First-principles data

HSE gives N-Nb2O5 in C2/m a calculated bandgap energy of 3.19 eV. In the lab, Nb2O5 (phase not stated) shows a band gap of 3.49 eV (approximate).
r²SCAN gives HfZr2Se6 in P-3m1 a calculated bandgap energy of 0.77 eV.
HSE gives KInBr3 in P-3 a calculated bandgap energy of 3.32 eV.
HSE predicts that Y2PtS in Cmcm has a calculated bandgap energy of 0.00 eV.
an optimally tuned hybrid with spin-orbit coupling gives Ag2PbGeS4 in Ama2 a calculated bandgap energy of 2.24 eV. In the lab, it shows a band gap of 1.82 eV (absorption onset).
DD-r2SCANH with spin-orbit coupling gives K2GeSe3 in P-1 a calculated bandgap energy of 3.43 eV.
HSE predicts that YIn(PO4)2 in I-4m2 has a calculated bandgap energy of 5.32 eV.
DD-r2SCANH with spin-orbit coupling predicts that Ga2Si2O7 in C2/m has a calculated bandgap energy of 7.52 eV.
G0W0 with spin-orbit coupling gives PbHf15O32 in Im-3m a calculated bandgap energy of 3.34 eV.
HSE predicts that ordered Mg0.4Cd0.6Se in Cmc21 has a calculated bandgap energy of 2.31 eV.
HSE gives In24VSi11S36 in P1 a calculated bandgap energy of 1.23 eV.
HSE gives ZnTaO3 in P-1 a calculated bandgap energy of 2.78 eV.